crystal; space group; case; theory; result; expt.
InI3; -; sheet; GGA-PBEsol; electron effective mass m* 1.08 m_e; -
TaSnTe4; -; sheet; r²SCAN; electron work function 5.00 eV; -
AlTaO4; Pbcn; -1% biaxial strain in the (001) plane; GGA-PBEsol; "a 4.430 Å; b-axis lattice constant 11.19 Å; c-axis lattice parameter 4.808 Å; density 7.582 g cm⁻³; ⟨dNN⟩ 1.888 Å; smallest first-neighbour distance of aluminum 1.878 Å"; "AlTaO4 (Pbcn): a = 4.473, b = 11.308, c = 4.775 Å (diffraction, on the paper's own axes); unstrained AlTaO4 (alumotantite, Pbcn): density = 7.47 g/cm³"
trigonal Zr2NbO6; #164; biaxial ε∥ = +3%, (0001) plane; GGA-PBE; "a 3.689 Å; c-axis lattice parameter 8.445 Å; density 6.195 g cm⁻³; ⟨dNN⟩ 2.151 Å; smallest first-neighbour distance of niobium 2.104 Å; longest Nb–X distance (X = first-shell neighbor) 2.214 Å"; -